As$_2$Ga$_5$P$_2$Sb (I$\bar{4}$m2, tetragonal) | DFT (PBE) | volume 23.9 Å3/atom
MoS$_3$SeW (P3m1, trigonal), +2% isotropic strain within the (0001) plane | GFN1-xTB (tight binding) | volume 18.3 Å3/atom
O$_4$TiV (P$\bar{4}$2$_1$m, tetragonal), +3% isotropic strain within the (100) plane | DFT (PBEsol) | volume 10.3 Å3/atom
Al$_2$NiTi (Fm$\bar{3}$m, cubic) | EAM (force field) | volume 15.8 Å3/atom
Te$_2$Zr (P$\bar{3}$m1, trigonal), -0.5% isotropic strain within the (0001) plane | DFT-LDA | volume 28.3 Å3/atom
SnZn2PSb (P4mm) | DFT-LDA | volume 23.1 Å3/atom
RhRu$_{11}$ (Pmm2, orthorhombic) | rVV10 | volume 14.1 Å3/atom
CuBiSe2 (R3m) | PET-OMat-S (machine-learned potential) | volume 27.5 Å3/atom
CaO$_6$SrTi$_2$ (Amm2, orthorhombic), -2% isotropic strain within the (001) plane | r2SCAN meta-GGA | volume 11.5 Å3/atom
RhTi (P4/nmm, tetragonal) | SevenNet-l3i5 (machine-learned potential) | volume 15.3 Å3/atom; vs measured: RhTi (P4/mmm): volume = 14.95 Å³/atom (diffraction)
CoNi$_3$Si$_4$Ti$_4$ (Pm, monoclinic), +1% isotropic strain within the (001) plane | DFT-LDA | volume 12.5 Å3/atom
Pb$_5$S$_4$Se (I$\bar{4}$m2, tetragonal) | DFT (PBEsol) | volume 35.7 Å3/atom
Mo$_2$NbS$_8$W (Pmm2, orthorhombic), under an applied pressure of 6 GPa | PBE+D3(BJ) | volume 16.2 Å3/atom
HfSe$_8$Zr$_3$ (P$\bar{4}$m2, tetragonal), under an applied pressure of 0.5 GPa | PET-MAD-S 1.6 (machine-learned potential) | volume 24.2 Å3/atom
CHf$_4$N$_3$ (I4/mmm, tetragonal) | DFT (PBEsol) | volume 11.5 Å3/atom
GaInN$_2$ (P3m1, trigonal), -2% uniaxial strain parallel to [11$\bar{2}$0] | PBE+D3 | volume 13.8 Å3/atom